Computed values

With optPBE-vdW, we obtain for WSeTe (Cm, monoclinic) a mean atomic volume of 24.4 A^3/atom. With rev-vdW-DF2, we obtain for RhY$_2$Si (Amm2, orthorhombic) a mean atomic volume of 21.6 A^3/atom. Calculations on InZnZr$_2$Sc$_8$ (I4/mmm, tetragonal) with hybrid DFT (HSE06) yield a mean atomic volume of 23.4 A^3/atom. With DFT (r2SCAN), we obtain for Al$_3$GaN$_3$P (Cm, monoclinic) ((010) biaxial strain, ε = +3%) a mean atomic volume of 13.4 A^3/atom. With HSE12s, we obtain for ZnAgPdSc (Imm2, orthorhombic) a mean atomic volume of 17.0 A^3/atom. With DFT (PBEsol), we obtain for MoW$_3$C$_2$Si$_2$ (P3m1, trigonal) a mean atomic volume of 12.7 A^3/atom. With GAM, we obtain for AuSr$_2$Sb (Amm2, orthorhombic) (remark: doubtful: it relaxed to a cell whose proportions differ from the given one's by over 8%) a mean atomic volume of 35.0 A^3/atom. With DFT (r2SCAN), we obtain for Al$_3$InAsSb$_3$ (R3m, rhombohedral) a mean atomic volume of 29.2 A^3/atom. Calculations on TiHfSe$_2$Te$_2$ (Pm, monoclinic) with HSE06+D3(BJ) yield a mean atomic volume of 24.1 A^3/atom. Calculations on Sr$_3$Ba$_3$As$_4$P$_2$ (P$\bar{6}$2m, hexagonal) with DFT (PBEsol) yield a mean atomic volume of 31.5 A^3/atom. Calculations on PbMgPAs (I2$_1$2$_1$2$_1$, orthorhombic) with DFT (r2SCAN) yield a mean atomic volume of 27.8 A^3/atom. Calculations on alpha-B$_6$O with PBEsol+D3(BJ) yield a mean atomic volume of 7.2 A^3/atom. In the lab, it shows a volume of 7.34 Å³/atom (diffraction). With DFT (r2SCAN), we obtain for SiSn (R$\bar{3}$m, rhombohedral) a mean atomic volume of 27.1 A^3/atom. With PET-OMAD-S (machine-learned potential), we obtain for AlNb$_2$Hf (P4/mmm, tetragonal) a mean atomic volume of 18.1 A^3/atom. With hybrid DFT (HSE06), we obtain for W$_2$Si$_3$C$_5$ (R3m, rhombohedral) a mean atomic volume of 11.2 A^3/atom. With SG4, we obtain for Zn$_2$La$_3$Ge (P4/mmm, tetragonal) a mean atomic volume of 25.1 A^3/atom. Calculations on MoBa$_3$O$_6$ (C2/m, monoclinic) with SevenNet-l3i5 (machine-learned potential) yield a mean atomic volume of 17.7 A^3/atom. With DFT (r2SCAN), we obtain for In$_6$Hf (Fm$\bar{3}$m, cubic) a mean atomic volume of 25.0 A^3/atom. Calculations on inverse spinel Fe$_3$O$_4$ (at 10 GPa) with DFT (r2SCAN) yield a mean atomic volume of 10.3 A^3/atom. In the lab, Fe3O4 (Fd-3m) at ambient pressure shows a volume of 10.54 Å³/atom (12 K, diffraction). With PET-OMat-S+D3(BJ) (machine-learned potential), we obtain for CdHg$_4$SeTe$_4$ (R3m, rhombohedral) a mean atomic volume of 34.0 A^3/atom. With AM05, we obtain for GaYN$_2$ (P$\bar{4}$m2, tetragonal) a mean atomic volume of 14.7 A^3/atom. Calculations on GaW$_2$C (Cm, monoclinic) with DFT (PBEsol) yield a mean atomic volume of 13.0 A^3/atom. With DFT (LDA), we obtain for Zn$_4$CdSeTe$_4$ (R3m, rhombohedral) a mean atomic volume of 27.4 A^3/atom. With SevenNet-0 (machine-learned potential), we obtain for Ag2GeO3 (P212121) a mean atomic volume of 15.0 A^3/atom. Calculations on eta-Sn$_4$Au (Ccce, orthorhombic) with hybrid DFT (HSE06) yield a mean atomic volume of 25.4 A^3/atom. When Sn4Au (Aea2) is measured, the volume is 24.84 Å³/atom (diffraction). With DFT (r2SCAN), we obtain for PbK$_2$SSe (P2$_1$/m, monoclinic) a mean atomic volume of 36.5 A^3/atom. Calculations on Pb$_4$Se$_2$STe (Cm, monoclinic) with DFT (r2SCAN) yield a mean atomic volume of 30.0 A^3/atom. With PET-OMat-S (machine-learned potential), we obtain for TiZr$_4$ScSi$_4$ (P4/m, tetragonal) a mean atomic volume of 18.3 A^3/atom. Calculations on ScY$_5$C$_4$ (C2/m, monoclinic) with HISS yield a mean atomic volume of 20.6 A^3/atom. With HISS, we obtain for In2GaAsSb2 (P-4m2) (at 4 GPa) a mean atomic volume of 28.3 A^3/atom. With r2SCAN+D3(BJ), we obtain for InSbSeTe2 (Cm) a mean atomic volume of 29.8 A^3/atom. Calculations on NiCoFeMn (I$\bar{4}$m2, tetragonal) with MEAM (force field) yield a mean atomic volume of 11.5 A^3/atom.